DFT results

When GaAl2N3 (alloy, P63mc) is measured, the band gap is 4.87 eV (film, optical transmittance and reflectance).
Task: estimate the HSE06 hybrid DFT result for GaAl₂N₃ [No. 139] (+1.6% biaxial strain parallel to (001), zero out-of-plane strain).
Answer: calculated minimum direct band gap 4.566 eV

Q: What does GW (G₀W₀@r2SCAN) give for K₂Cd₂OSe₂ [No. 12] (+3% biaxial strain parallel to (010), zero out-of-plane strain)?
A: The calculated minimum direct band gap is 2.431 eV.

Task: estimate the MN15 result for Na₂HgSe₂ [No. 139] (+0.8% biaxial strain parallel to (001)).
Answer: calculated minimum direct band gap 3.647 eV

Task: estimate the GW (G₀W₀@r2SCAN) result for ScOBr [P4/nmm].
Answer: calculated minimum direct band gap 6.364 eV

Q: What does DSH give for HAlO₂ [No. 160]?
A: The calculated minimum direct band gap is 9.597 eV.

Task: estimate the HSE06 hybrid DFT result for PbCdSe₂ [No. 26].
Answer: calculated minimum direct band gap 2.406 eV and harmonic average of the effective mass of holes over crystal directions 0.571 m_e

Task: estimate the GW (G₀W₀@PBEsol) result for In3GaAl2N6 [P3m1].
Answer: calculated minimum direct band gap 1.416 eV

Q: What does r2SCANh give for wurtzite-derived Mg₂SbN₃ [No. 36] (-1.6% [001] uniaxial strain)?
A: The calculated minimum direct band gap is 2.631 eV.

As measured, unstrained GeO2 (rutile, P42/mnm) has a band gap of 4.68 eV.
Task: estimate the GLLB-SC result for rutile GeO₂ [No. 136] (-1% biaxial strain parallel to (110)).
Answer: calculated minimum direct band gap 3.872 eV

Q: What does HSE06 hybrid DFT give for Mg₂HfTiO₆ [No. 146]?
A: The calculated minimum direct band gap is 5.498 eV.

Q: What does HSE06 hybrid DFT give for Cd₃Hg₅S₆Se₂ [No. 156]?
A: The calculated minimum direct band gap is 0.436 eV.

In the lab, PbHfO3 (perovskite, Pbam) shows a band gap of 3.4 eV (optical measurement).
Q: What does DFT-LDA give for PbHfO₃ [No. 160]?
A: The calculated minimum direct band gap is 2.925 eV.

Q: What does HSE06 hybrid DFT give for InAl₂N₃ [No. 119] (+3% [110] uniaxial strain)?
A: The calculated minimum direct band gap is 2.837 eV.

Task: estimate the mBJ result for LiAl₂TaO₆ [No. 58].
Answer: calculated minimum direct band gap 5.292 eV

Q: What does r2SCAN meta-GGA give for Zn₂Ga₂O₅ [No. 160] (-1.5% biaxial strain parallel to (101̄0))?
A: The calculated minimum direct band gap is 1.768 eV.

Task: estimate the HSE06 hybrid DFT result for LiSc₂NbO₆ [No. 146] (+4.5% biaxial strain parallel to (0001)).
Answer: calculated minimum direct band gap 5.245 eV, E(ε) − E(0) 45.20 meV per atom and mean in-plane stress (negative in compression) 13.18 GPa

Q: What does B1WC give for SnGeSi₂O₈ [No. 12]?
A: The calculated minimum direct band gap is 4.386 eV.

Q: What does r2SCANh give for CaIn₂P₂ [No. 166]?
A: The calculated minimum direct band gap is 1.363 eV.

Q: What does r2SCAN+rVV10 give for Cd₄HgS₅ [No. 119]?
A: The calculated minimum direct band gap is 1.056 eV.

Task: estimate the HSE06 hybrid DFT result for MgCdTeS [No. 6] ([001]–[010] shear strain: +1.8%).
Answer: calculated minimum direct band gap 1.898 eV, E(ε) − E(0) 0.365 meV per atom and τ_shear 0.219 GPa

Q: What does HSE06 hybrid DFT give for ScTlGeF₆ [No. 149]?
A: The calculated minimum direct band gap is 5.751 eV.

Task: estimate the HSE06+D3 result for LaPtI [No. 164] (+0.75% biaxial strain parallel to (0001)).
Answer: calculated minimum direct band gap 1.541 eV, E(ε) − E(0) 0.693 meV per atom and mean in-plane stress (negative in compression) 0.493 GPa

Q: What does DD-r2SCANH give for AgMg2AlS4 [I-42m]?
A: The calculated minimum direct band gap is 4.590 eV.

Q: What does HSE06 hybrid DFT give for CdZn₂SeTe₂ [No. 3] (+1.2% [010] uniaxial strain)?
A: The calculated minimum direct band gap is 1.176 eV, the E(ε) − E(0) is 0.761 meV per atom and the uniaxial stress (+ tensile, − compressive) is 0.788 GPa.

Task: estimate the PBEsol+D3 result for AuAlSeTe [No. 24].
Answer: calculated minimum direct band gap 0.185 eV

Q: What does HSE06 hybrid DFT give for Ba2AlTaO6 [Fm-3m] (at 8 GPa)?
A: The calculated minimum direct band gap is 5.240 eV.

Experimentally, unstrained ZrO2 (monoclinic, P21/c) has a smallest direct gap of 5.3 eV (electron energy loss spectroscopy).
Task: estimate the r2SCAN meta-GGA result for ZrO2 [Pca21] (+1.2% shear strain between [001] and [010]).
Answer: calculated minimum direct band gap 4.515 eV

Q: What does HSE06 hybrid DFT give for MgCdSe2 [I-42d]?
A: The calculated minimum direct band gap is 2.538 eV.

Task: estimate the evGW0@PBEsol result for CsZnBiF₆ [No. 149] (-1.5% biaxial strain parallel to (101̄0)).
Answer: calculated minimum direct band gap 8.068 eV

Experiment gives unstrained CdSe (zincblende, F-43m) a band gap of 1.7 eV (300 K).
Task: estimate the r2SCAN meta-GGA result for zincblende CdSe [No. 216] (uniaxial [111] strain of +3%, laterally clamped).
Answer: calculated minimum direct band gap 0.905 eV

Task: estimate the DFT (PBEsol) result for SrBiS2Cl [C2/m].
Answer: calculated minimum direct band gap 2.055 eV

Q: What does MS2 give for GaSiO₃ [No. 162]?
A: The calculated minimum direct band gap is 4.295 eV.